DFT results

cubic Sc4Pt4BiSb3 (space group P-43m) by r²SCAN -> CBM effective mass 0.12 m_0
trigonal Re3Se4Te2 (space group P-3m1) by HSE -> computed VBM–CBM gap 0.0 eV
orthorhombic gadolinium scandate, -3% [001] uniaxial strain by GGA-PBEsol -> volume 12 Å3/atom [experiment: unstrained GdScO3 (Pnma): volume = 12.47 Å³/atom (diffraction)]
1T-vanadium disulfide (space group P-3m1) by optB88-vdW -> near-Fermi-level density of states (DOS, window half-width ≈ 0.4 eV) 0.654 states/eV per atom, near-E_F spin polarization 12.53 %, max. atomic spin moment m_s 0.593 Bohr magnetons
Na2Bi2O2SSe (space group P4mm) by r²SCAN -> length of lattice vector a 4.039 Å, length of lattice vector c 9.394 Å, volumetric mass density 6.577 g/cm³, mean distance to the closest neighbouring atom 2.535 Å, minimum distance from Na to its nearest neighbors 2.695 Å, d_max from Na to its first coordination shell 2.856 Å
cubic ordered Ba0.75Sr0.25O (space group Pm-3m) by r²SCAN -> length of lattice vector a 5.462 Å, volumetric mass density 5.744 g/cm³, mean distance to the closest neighbouring atom 2.731 Å, Ba–neighbour distance averaged over the 6 closest atoms 2.731 Å
orthorhombic ordered Ba2Si0.5Ge0.5O4 (space group Pmn2_1) by GGA-PBEsol -> enthalpy of formation -2.8 eV/atom
tetragonal Ba2SrZn (space group P4/mmm) by HSE12s -> computed VBM–CBM gap 0.0 eV
orthorhombic Cu2CdVS2Se2 (space group Fmm2), in the Cu2CdSnS2Se2 lattice by r²SCAN -> mean distance to the closest neighbouring atom 2.378 Å, ⟨d⟩ from the V site to its 4 NNs 2.355 Å
orthorhombic Ti5Ga (space group Cmmm), +2% [001] uniaxial strain by SevenNet-0 (machine-learned potential) (remark: doubtful: it relaxed to a cell whose proportions differ from the given one's by over 8%) -> volume 17 Å3/atom
tetragonal HfLiNi (space group I4mm) by HSE -> near-Fermi-level density of states (DOS, window half-width ≈ 0.2 eV) 0.293 states/eV per atom, average Fermi velocity 5.772 10⁵ m/s
trigonal Mo3S3Se2Te (space group P3m1) by PET-OMAD-S+D3(BJ) (machine-learned potential) (remark: without LO-TO splitting) -> highest-frequency Γ mode without LO–TO splitting 442 cm⁻¹
trigonal CdSn2Se2Te (space group P3m1), (0001) plane strained biaxially by -1.5% by GGA-PBEsol (remark: without LO-TO splitting) -> highest-frequency Γ mode without LO–TO splitting 151 cm⁻¹
monoclinic NaO2Cl (space group C2/c) by MACE-MPA-0 (machine-learned potential) (remark: without LO-TO splitting) -> highest-frequency Γ mode without LO–TO splitting 785 cm⁻¹
Co2RhAl (space group P4/mmm) by RPA@PBEsol (remark: doubtful: it includes the strain energy of another functional's geometry) -> enthalpy of formation -0.3 eV/atom
monoclinic Li2SiSeS2 (space group Cc) by r2SCAN+D3(BJ) -> volume 20 Å3/atom
Al3PAsSb (space group P3m1) by PET-MAD-S 1.6 (machine-learned potential) -> C44 33.78 GPa, Poisson's ratio (Voigt–Reuss–Hill average) 0.260, Vickers hardness H_V from an empirical formula 5.582 GPa, polycrystalline P-wave velocity 5.678 km/s, aggregate shear-wave velocity V_S 3.232 km/s, Debye temperature from elastic constants 370.1 K
wurtzite beryllium selenide, [1-100], [11-20] shear strain component = +3% by r²SCAN -> mean distance to the closest neighbouring atom 2.224 Å, minimum distance from Be to its nearest neighbors 2.224 Å, d_max from Be to its first coordination shell 2.249 Å
monoclinic ordered Sc2Se1.5S0.5Te (space group C2), (010) plane strained biaxially by +2% by r²SCAN -> computed VBM–CBM gap 1.2 eV
Ba2CaSiO5 (space group P-42m) by GGA-PBEsol -> enthalpy of formation -2.9 eV/atom
triclinic Sn2Ge7CSi2 (space group P1) by SevenNet-0 (machine-learned potential) -> bulk modulus B_0 53 GPa
tetragonal YCdCu (space group I4mm) by optB88-vdW -> enthalpy of formation -0.2 eV/atom
B2 VRu (space group Pm-3m) by GGA-PBEsol -> enthalpy of formation -0.2 eV/atom
rhombohedral ScYS3 (space group R3c) by GGA-PBEsol (remark: without LO-TO splitting) -> highest-frequency Γ mode without LO–TO splitting 341 cm⁻¹
In3AlP3Sb (space group Cm) by r²SCAN -> hole effective mass m_h* harmonically averaged over directions 0.170 m_0
orthorhombic AlBNAs (space group Pmm2) by DFT-LDA (remark: without LO-TO splitting) -> highest-frequency Γ mode without LO–TO splitting 891 cm⁻¹
CoNi3 (space group R-3m) by EAM (force field) (remark: without LO-TO splitting) -> highest-frequency Γ mode without LO–TO splitting 320 cm⁻¹
triclinic ordered Sr0.5Ca0.5FBr (space group P-1) by GGA-PBEsol -> CBM effective mass 0.39 m_0
trigonal CdBiAs (space group P3m1) by rMS-RPBEl -> near-Fermi-level density of states (DOS, window half-width ≈ 0.4 eV) 0.410 states/eV per atom
orthorhombic TaMo4N5 (space group Amm2) by r²SCAN -> electron-phonon mass enhancement parameter λ 1.064, average distance an electron travels between collisions at 300 K 2.320 nm
CdI2-type SiS2 (space group P-3m1), +2.25% uniaxial strain along [11-20] by HSE06+D3(BJ) -> computed min. direct gap 2.827 eV, strain energy 5.597 meV/atom, uniaxial stress (+ tensile, − compressive) 4.602 GPa
rutile niobium dioxide, under 2.5 GPa by rev-vdW-DF2 -> minimum optical phonon frequency ω_min at the Γ point (imaginary modes negative) 77.60 cm⁻¹